Simulation summary

crystal; symmetry; case; observed; functional; volume [Å³/atom]
Ca7Mg10Al16Te40; R3; -; -; r²SCAN; 32.4
PbLu₁₅Ti₁₆O₅₆; Cm; -; -; r²SCAN; 11.6
Sc₂ZnSbBr; R3̄m; no spin; -; r²SCAN; 24.6
Nb₄MnGaSi₂; I4/mcm; -; -; r²SCAN; 15.6
Mg₃RuW₄O₁₆; P1̄; -; -; r2SCAN+U; 11.0
Fr₂Li₁₁Bi₃Te₂; R3m; -; -; r2SCAN+D4; 27.9
Mo₅O₁₂; P2₁3; -; -; HSE06; 18.8
Hf₂Si₂AsTe; Pmna; -; -; r²SCAN; 19.1
orthorhombic MgSiN2; Pna21; -; -; r²SCAN; 10.6
CdZn₂BeS₄; I4̄2m; -; -; r2SCAN+rVV10; 19.1
Pt₅Ge₂; C2/c; -; -; r²SCAN; 16.2
InAl₂N₃; P4₂/mnm; -; -; r²SCAN; 12.4
K₂SrTaO₄F; Cmcm; -; -; r²SCAN; 19.1
NbVO₂(AsO₄)₂; P4/n; -; -; r2SCAN+D4; 11.9
Cu₁₆Cd₈Sn₇MoTe₂₄Se₇F; Cm; -; -; r2SCAN+rVV10; 28.2
GeS2; R-3m; -; GeS2 (I-42d): volume = 22.88 Å³/atom (diffraction); r2SCAN+rVV10; 24.4
Hf₂Ti₆WN₉; R3m; -; -; r²SCAN; 10.1
CsAlTaSi₂N₅; Cm; -; -; r²SCAN; 21.6
Ti₃Si; P4₂/n; -; -; r²SCAN; 16.4
PbLu₁₅W₇TcO₄₈; P1; -; -; r2SCANh; 12.0
CuNbSe₂; P6₃mc; -; -; r2SCAN+rVV10; 18.7
LiSrSb; Pnma; -; volume = 27.29 Å³/atom (diffraction); r2SCAN+rVV10; 27.2
KLa₂Te₃; P6₃/mmc; -; -; GGA-PBEsol; 35.7
GaSiAs; Pmn21; -; -; r²SCAN; 21.9
Cd₃BeO₄; P4̄3n; -; -; r²SCAN; 12.2
BiGaO₃; R3̄; -; -; HSE06+D3; 14.2
KIr₄GaAl₂Ge; P4/nmm; -; -; r2SCAN+rVV10; 16.8
SrMgPI; P3m1; -; -; r²SCAN; 30.9
MgRu₁₆Zn₂Al; C2/m; no spin; -; r²SCAN; 13.8
SmMgSb; I4/mmm; -; -; r²SCAN; 25.9
MgZn₃Te₄; I4̄2m; -; -; r²SCAN; 29.8
MgPt7; Fm-3m; -; -; r²SCAN; 15.2